Simulation summary

## AlB2-type vanadium diboride [P6/mmm], Cl_B defect, substitution level 1/16
PBEsol results
density of electronic states g(E) within roughly 0.4 eV on either side of the Fermi level: 0.457 states/eV per atom

## Co2Ge3 [C2/c], (010)-oriented surface, 7.4 Å thin film
r2SCAN results
density of electronic states g(E) within roughly 0.2 eV on either side of the Fermi level: 0.421 states/eV per atom

## Zr6Ru2Li3Zn [I4mm]
LDA results
density of electronic states g(E) within roughly 0.4 eV on either side of the Fermi level: 0.929 states/eV per atom

## In4PdIrBa2 [Amm2], (010)-oriented surface, 11.3 Å thin film
PBEsol results
density of electronic states g(E) within roughly 0.2 eV on either side of the Fermi level: 0.584 states/eV per atom

## bismuth selenide bromide, S_Se defect in a sheet, substitution level 1/12
HISS results
remark: doubtful
electron affinity: 4.5 eV

## CuAgYLa [P4mm], (110)-oriented surface, 7.5 Å thin film
HSE06 results
calculated VBM–CBM gap: 0.0 eV

## LaMg2As2, (10-11)-oriented slab, ~10 Å thick, indexed on the ordered crystal's axes, outermost As replaced by P
r2SCAN results
density of electronic states g(E) within roughly 0.2 eV on either side of the Fermi level: 0.431 states/eV per atom

## alpha-Cu2BaSe2, (001)-oriented surface, 10.6 Å thin film
PBEsol results
average nearest-neighbour interatomic distance: 2.522 Å
slab thickness d between the centres of the outermost atoms: 8.823 Å
shortest nearest-neighbor distance: 2.329 Å

## Al6PtBa [P4/mmm], V_Pt[0] defect, pure-element reservoirs, 32-atom supercell
PBEsol results
E_form: 4.1 eV

## Zn4La [Cmcm], (100)-oriented surface, 9.4 Å thin film
PBEsol results
calculated VBM–CBM gap: 0.0 eV

## Ag8Pt [I4/mmm], (001)-oriented surface, 4.0 Å thin film
SOGGA results
remark: doubtful
density of electronic states g(E) within roughly 0.2 eV on either side of the Fermi level: 0.283 states/eV per atom

## AgZrMg [P4/nmm], (100)-oriented surface, 11.5 Å thin film
optB88-vdW results
calculated VBM–CBM gap: 0.0 eV

## gamma-Si3N4 [Fd-3m]
LDA results
remark: doubtful: it includes the strain energy of another functional's geometry
E_form: -1.4 eV per atom
expt.: formation enthalpy -776 kJ/mol (powder, oxide melt drop solution calorimetry)

## ordered InAs0.875Sb0.125 [I-42m], V_As[0] defect (site 2 of 3), pure-element reservoirs, 32-atom supercell
rev-vdW-DF2 results
remark: doubtful: it includes the strain energy of another functional's geometry
E_form: 2.0 eV

## Pt3Al [Pm-3m]
r2SCAN results
unit-cell edge length a: 3.889 Å
crystal density: 17.28 g/cm3
average nearest-neighbour interatomic distance: 2.750 Å
shortest nearest-neighbor distance: 2.750 Å
expt.: a = 3.876 Å (Cu3Au type); Pt3Al (phase not stated): density 17.453 g/cm³ (X-ray)

## Sn2CuNiPd4 [Pmmm], V_Sn[0] defect, pure-element reservoirs, 32-atom supercell
HSE06 results
remark: doubtful: it includes the strain energy of another functional's geometry
E_form: 2.6 eV

## Zr4Mo4Si3Ge [Pm]
MACE-MPA-0 (machine-learned potential) results
E_form: -0.7 eV per atom

## Gd4Sr3O9 [R3], V_Sr[0] defect (site 1 of 3), 32-atom supercell
PBEsol results
average outward relaxation of the first-neighbor shell around the defect: 0.560 Å
largest displacement of a host atom: 0.930 Å

## SnInZn [F-43m], Al_Zn defect, substitution level 1/8
HSE06 results
density of electronic states g(E) within roughly 0.4 eV on either side of the Fermi level: 0.412 states/eV per atom

## ordered Hg0.75Zn0.25S0.5Se0.5 [Pmm2]
vdW-DF3-opt1 results
calculated occupied-unoccupied gap: 0.000 eV

## AlB2N3 [P6_3/mcm], freestanding sheet, 5-layer
LDA results
calculated minimum direct band gap: 3.086 eV

## Al6Ni5Pt [Pmmm]
r2SCAN results
unit-cell edge length a: 2.922 Å
cell length b: 5.776 Å
unit-cell parameter c: 8.677 Å

## ScRhCoIn [F-43m], neutral Sc-on-Rh antisite, 32-atom cell
r2SCAN+rVV10 results
density of electronic states g(E) within roughly 0.4 eV on either side of the Fermi level: 0.463 states/eV per atom
near-E_F spin polarization: 5.62 %
total magnetic moment per cell: 2.851 Bohr magnetons
highest spin moment of any atom: 1.158 Bohr magnetons

## SrGe2I6, Ge_I[0] defect (next to 1 Ge and 2 Sr) in a sheet, 27-atom supercell
r2SCAN results
E_vac − E_VBM: 5.5 eV